Calculated properties

formula & symmetry & case & observed & theory & remark & result \\
\hline
TaNb$_{6}$C$_{7}$ & R$\bar{3}$m & +2% axial strain in the [11$\bar{2}$0] direction & - & DFT (PBE) & - & DOS near E$_{F}$ (about ±0.4 eV) 0.375 states/eV per atom; strain energy per atom 6.195 meV atom⁻¹; uniaxial tensile stress (negative in compression) 8.824 GPa \\
Hf$_{2}$Au & I4/mmm & (001) plane strained biaxially by +4.5% & - & DFT (PBE) & - & ε$_{⊥}$ (normal to the (001) plane) -5.896 % \\
ZnCuO$_{2}$ & P4/mmm & lattice parameters set to ZnCdO$_{2}$ values & - & DFT (r2SCAN) & - & N(E$_{F}$) 0.245 states/eV per atom; mean Fermi velocity ⟨v$_{F}$⟩ 4.421 10⁵ m/s; spin polarisation of the electronic states near the Fermi level -99.35 %; largest atomic spin magnetic moment 0.620 μB \\
ZnSiN$_{2}$ & P3m1 & - & - & LAK & doubtful; without LO-TO splitting & maximum zone-center phonon frequency (no LO-TO splitting) 1032 1/cm \\
PtTe & R$\bar{3}$m & (10$\bar{1}$0) plane strained biaxially by -1.2% & unstrained PtTe (ZrCl type, R-3m): a = 3.963, c = 19.983 Å (monoclinic structure described in idealised rhombohedral symmetry, hexagonal axes) & r²SCAN+D3(BJ) & - & c-axis length 19.91 Å; crystal density 11.92 g/cm3; average nearest-neighbour interatomic distance 2.593 Å; smallest first-neighbour distance of platinum 2.593 Å; longest Pt bond length in the first coordination shell 2.728 Å; ε$_{⊥}$ (normal to the (10$\bar{1}$0) plane) 1.047 % \\
Au$_{4}$CuIn$_{2}$Sn & Pmm2 & external pressure of 8 GPa & - & DFT (PBEsol) & - & volume 17.9 Å3/atom \\
Pb$_{2}$BiTaO$_{6}$ & Pmm2 & - & - & hybrid DFT (HSE06) & - & calculated energy band gap 2.19 eV \\
ordered Cr$_{2}$S$_{1.5}$Se$_{1.5}$ & R3 & - & - & DFT (r2SCAN) & doubtful & electron effective mass 0.39 m0 \\
Zn$_{3}$P$_{2}$O$_{8}$ & C2/c & - & - & DFT (PBE) & - & smallest first-neighbour distance of zinc 1.919 Å; longest Zn bond length in the first coordination shell 2.033 Å \\
stannite-type Cu$_{2}$ZnGeTe$_{4}$ & - & (001) plane strained biaxially by -0.5% & - & DFT (PBEsol) & - & strain energy per atom 0.318 meV atom⁻¹; average in-plane stress (tensile positive) -0.342 GPa \\
RbInClBr & P4mm & - & - & DFT (PBEsol) & - & E$_{form}$ -1.29 eV per atom \\
InS & - & isolated sheet & - & PBE+D3(BJ)+SOC & doubtful & harmonic average of the effective mass of holes over crystal directions 4.458 m0 \\
Cd2Zn6S7Se & Cm & -0.75% biaxial strain in the (010) plane & - & Stillinger-Weber (force field) & - & strain energy per atom 1.026 meV atom⁻¹; average in-plane stress (tensile positive) -1.031 GPa \\
2H-WSSe & P6$_{3}$mc & (0001) plane strained biaxially by +1% & - & GFN1-xTB (tight binding) & - & volume 18.1 Å3/atom \\
alpha-PbO2-type SnO$_{2}$ & Pbcn & - & SnO2 (Pbcn): band gap = 3.74 eV (film, optical transmission) & DFT (PBEsol) & - & calculated direct band gap 1.260 eV \\
SiGe & Cm & - & Si0.5Ge0.5 (alloy, amorphous): optical gap = 1.45 eV (film, hydrogenated a-Si,Ge:H, about 50 at.% Ge, glow discharge, Tauc plot) & DFT (PBEsol) & - & calculated energy band gap 0.40 eV \\